{"compound": "coesite (SiO2)", "space_group": "C2/c", "method": "PBEsol, at 300 K with vibrations", "PBEsol volume at 300 K including vibrational effects [Å³ per atom]": 11.66, "expt.": "volume = 11.39 Å³/atom (diffraction)"}